Computed values

We ran r²SCAN on triclinic CsK4BaMg8Ga8(NO)F48·2H2O (space group P1) and found that its E_form is -3.05 eV per atom.
When monoclinic FeSc2TaS6 (space group P21/m) is calculated with r2SCAN+rVV10, the magnetic moment per atom is 0.00 Bohr magnetons per atom.
We ran r²SCAN on tetragonal Ba2CuSe3 (space group P4/nmm) and found that its E_form is -1.66 eV per atom.
We ran r²SCAN on tetragonal Co4Zn5 (space group I4/mmm) and found that its cell volume per atom is 12.4 Å³ per atom.
We ran r2SCAN+rVV10 on triclinic AuSnBO4 (space group P1) (remark: the magnetic order is undecided) and found that its maximum local moment m_max is 0.17 μ_B, its volume magnetization μ_0M is 0.00 T, its absolute value of the spin polarization at E_F is 13 % and its magnetic energy difference ΔE = E_other − E_FM (lowest-energy other order) is 0.0 meV per magnetic atom.
We ran r²SCAN on orthorhombic MnNb2N3 (space group Cmcm) and found that its E_form is -1.08 eV per atom.
We ran r2SCAN+rVV10 on TlTeF5 (space group Pnma) and found that its cell volume per atom is 16.7 Å³ per atom. In the lab, it shows a volume of 17.93 Å³/atom (diffraction).
We ran r2SCAN+U+rVV10 on Cu2Cr3F21 (space group P-1) and found that its compression modulus is 16 GPa.
When tetragonal LaCu3O6 (space group P4/mmm) is calculated with r²SCAN, the E_form is -1.26 eV per atom.
When trigonal Cd4Zn11Co2SnS18 (space group P3m1) is calculated with r²SCAN, the E_form is -0.82 eV per atom.
We ran HSE on orthorhombic BNO4 (space group Pbcm) and found that its theoretical direct gap E_g^dir is 5.45 eV.
When monoclinic CaIr3 (space group Pc) is calculated with r²SCAN, the cell volume per atom is 17.5 Å³ per atom.
When monoclinic Co4Sn5 (space group C2/m) is calculated with r²SCAN, the maximum local moment m_max is 1.57 μ_B, the volume magnetization μ_0M is 0.00 T, the absolute value of the spin polarization at E_F is 0.00 % and the magnetic energy difference ΔE = E_other − E_FM (lowest-energy other order) is -5 meV per magnetic atom.
When orthorhombic calcium scandate (space group Pnma) is calculated with r2SCAN+rVV10, the cell volume per atom is 11.6 Å³ per atom. In experiments on it, the volume is 11.80 Å³/atom (diffraction).
When trigonal HfTiSbSe6 (space group P312) is calculated with r2SCAN+rVV10, the E_form is -0.88 eV per atom.
We ran PBEsol+DMFT at 600 K with a fixed double counting, paramagnetic on ZnTi2Te4 (space group C2/m) and found that its paramagnetic DMFT band gap is 0.0 eV, its DMFT quasiparticle mass enhancement m*/m_b is 1.61, its DMFT electronic specific heat coefficient per formula unit is 31.8 mJ/(mol K²), its largest equal-time local moment along one axis in DMFT is 1.69 μ_B and its largest long-lived local moment along one axis in paramagnetic DMFT is 0.58 μ_B.